DFT results

r2SCAN run on NiTiSb2O8 (space group Cmmm) finished: max. atomic spin moment ms = 1.687 Bohr magnetons
HSE06 run on BaFeS2O8 (space group P-3m1), uniaxially strained by +1.5% along [0001] finished: max. atomic spin moment ms = 3.651 Bohr magnetons, E(ε) − E(0) = 0.590 meV atom⁻¹, longitudinal stress in uniaxial tension (+) or compression (−) = 0.859 GPa
PBEsol run on Fe2BiSbO8 (space group Immm) finished: max. atomic spin moment ms = 1.799 Bohr magnetons
PBEsol run on La2FeAlO6 (space group C2/m) finished: max. atomic spin moment ms = 3.957 Bohr magnetons
r2SCAN run on La2Mn2O5 (space group Pbam) finished: max. atomic spin moment ms = 3.859 Bohr magnetons
r2SCAN+D3(BJ) run on UNI (space group P4/nmm) finished: max. atomic spin moment ms = 1.618 Bohr magnetons
HSE12s run on W3VCrN5 (space group R3m), under 1.5 GPa (remark: not the ground state) finished: max. atomic spin moment ms = 2.611 Bohr magnetons
HSE06 run on Nb2RuIrO8 (space group Imm2), biaxial ε∥ = +1.5%, (001) plane finished: max. atomic spin moment ms = 0.813 Bohr magnetons
rMGGAC run on NiTa2O6 (space group Cmmm) (remark: not the ground state) finished: max. atomic spin moment ms = 1.729 Bohr magnetons [measured: NiTa2O6 (tri-rutile, P42/mnm): ordered moment 1.93 μB (for Ni, 2 K, neutron powder diffraction)]
AM05 run on BaReF6 (space group R-3m) finished: max. atomic spin moment ms = 1.413 Bohr magnetons
LDA run on ErOCl (space group P4/nmm) finished: max. atomic spin moment ms = 2.796 Bohr magnetons
PBEsol run on FePb2SeTe2 (space group C2/m) finished: max. atomic spin moment ms = 2.923 Bohr magnetons